First-principles data

With PET-OMat-S (machine-learned potential), we obtain for rutile germanium oxide(110) surface (P4<sub>2</sub>/mnm, tetragonal) (film 9.4 angstroms in thickness) a surface energy of 0.90 J/m².
With DFT (PBEsol), we obtain for Mo<sub>3</sub>TiC<sub>3</sub>N (P3m1, trigonal) a density of states within about 0.4 eV of the Fermi level of 0.510 states/eV per atom and an energy of mixing from TiMo3N4 and TiMo3C4 in the P-6m2 structure of 11.86 meV/atom.
With PBE+D3(BJ), we obtain for a freestanding sheet of α-bismuth triselenide (2-layer slab) (remark: doubtful) a hole mass (harmonic mean over directions) of 0.422 m_e.
With GFN1-xTB (tight binding), we obtain for Al<sub>2</sub>Ga<sub>4</sub>As<sub>3</sub>P<sub>3</sub> (P1, triclinic) a volume of 22.5 Å³ per atom.
With HSE06@PBE, we obtain for the (11-20) surface of In3P2As (P3m1) (8.4 Å film) a theoretical band gap of 1.70 eV.
With DFT (PBE), we obtain for a carbon substitutional on nitrogen (C<sub>N</sub>) (next to 3 Al and 1 Sc) in Al<sub>2</sub>ScN<sub>3</sub> (P6<sub>3</sub>mc, hexagonal) (4.17% C substitution) a net spin moment of the cell of 1 μB and a largest spin moment on one atom of 0.324 μB.
With rev-vdW-DF2, we obtain for BN (boron nitride) (P-6m2, hexagonal) a theoretical widest gap near the Fermi level of 4.293 eV and a theoretical gap between filled and empty levels of 4.293 eV. As measured, it has an optical gap of 6.04 eV (deep-UV cryogenic micro-photoluminescence of the exciton).
Calculations on a neutral iron-on-cobalt antisite (Fe<sub>Co</sub>) in FeCo (P2<sub>1</sub>/m, monoclinic) (periodic cell with 32 atoms) with r2SCAN meta-GGA yield a density of states within about 0.4 eV of the Fermi level of 0.518 states/eV per atom, a spin polarisation near the Fermi level of -50.36 %, a net spin moment of the cell of 75.53 μB and a largest spin moment on one atom of 2.901 μB.